Calculated properties

AlIr4RhSc2B2 (No. 10) by r²SCAN -> V/N 13.2 Å³ per atom
SrPt2 (P63/mmc) by r²SCAN -> D_calc 13.19 g/cc, decomposition energy (negative if stable) 66 meV atom⁻¹, cohesive energy per atom 5.27 eV per atom, DOS at the Fermi level 0.37 per eV per atom [experiment: SrPt2 (Cu2Mg type (C15), Fd-3m): density 13.65 g/cm³]
VBaNaO4 (No. 1) by r²SCAN+U -> V/N 15.5 Å³ per atom
SnPt2Dy (No. 194) by GGA-PBE -> ΔH_f -1.00 eV per atom
VCrAlLiO7 (No. 5) by r²SCAN (remark: the magnetic order is undecided) -> maximum local magnetic moment 0.78 μB, volume magnetization μ_0M 0.09 T, energetic preference for ferromagnetism over the lowest-lying alternative ordering 0.0 meV per magnetic atom
NbO2I (No. 62) by r²SCAN -> ΔH_f -2.17 eV per atom
Mo6PaS8 (No. 148) by r²SCAN -> V/N 18.1 Å³ per atom
NbCrSr2O6 (No. 87) by r²SCAN -> maximum local magnetic moment 2.32 μB, volume magnetization μ_0M 0.00 T, energetic preference for ferromagnetism over the lowest-lying alternative ordering -36 meV per magnetic atom
BeSiO3 (No. 64) by r²SCAN -> V/N 10.5 Å³ per atom
Si2O3F2 (No. 122) by r²SCAN -> ΔH_f -3.13 eV per atom
Hf2I3Br3 (Pmmn) by HSE -> theoretical energy band gap 0.68 eV
ZnCoGe (No. 62) by r²SCAN -> V/N 13.6 Å³ per atom
Zr5Ca4Te4O26 (No. 5) by r²SCAN -> V/N 13.3 Å³ per atom
BiLiCs2F6 (No. 225), no spin by r²SCAN+rVV10 -> ΔH_f -2.91 eV per atom
Co2ICl3 (C2) by r²SCAN+U+rVV10 -> total magnetic moment per atom 0.00 μ_B/atom
KFe4GeO8 (P3) by r²SCAN -> maximum local magnetic moment 3.60 μB, volume magnetization μ_0M 0.61 T
Ti2Sc2O7 (No. 12) by HSE -> theoretical smallest valence-to-conduction band separation at the same k-point 5.66 eV, D_calc 3.45 g/cc, decomposition energy (negative if stable) 0 meV atom⁻¹
Lu2BaGe2O8 (No. 148) by r²SCAN -> total magnetic moment per atom 0.00 μ_B/atom
orthorhombic CuGeO3 by rev-vdW-DF2 -> theoretical energy band gap 0.72 eV [experiment: band gap 3.5 eV (orthorhombic chain germanate, optical absorption)]
KSbB2O6 (Cc) by r²SCAN -> D_calc 3.75 g/cc, decomposition energy (negative if stable) -14 meV atom⁻¹, cohesive energy per atom 5.50 eV per atom
IrTe6Cl3 (R-3c) by r²SCAN+rVV10 -> D_calc 6.29 g/cc, decomposition energy (negative if stable) 33 meV atom⁻¹, cohesive energy per atom 3.08 eV per atom
A15 V3Sb (No. 223) by GGA-PBE -> D_calc 7.61 g/cc, cohesive energy per atom 4.92 eV per atom, DOS at the Fermi level 0.51 per eV per atom
CdS2O7 (No. 1) by r²SCANh -> theoretical energy band gap 5.88 eV
Ba2LiNaF6 (No. 225) by GGA-PBE -> ΔH_f -3.38 eV per atom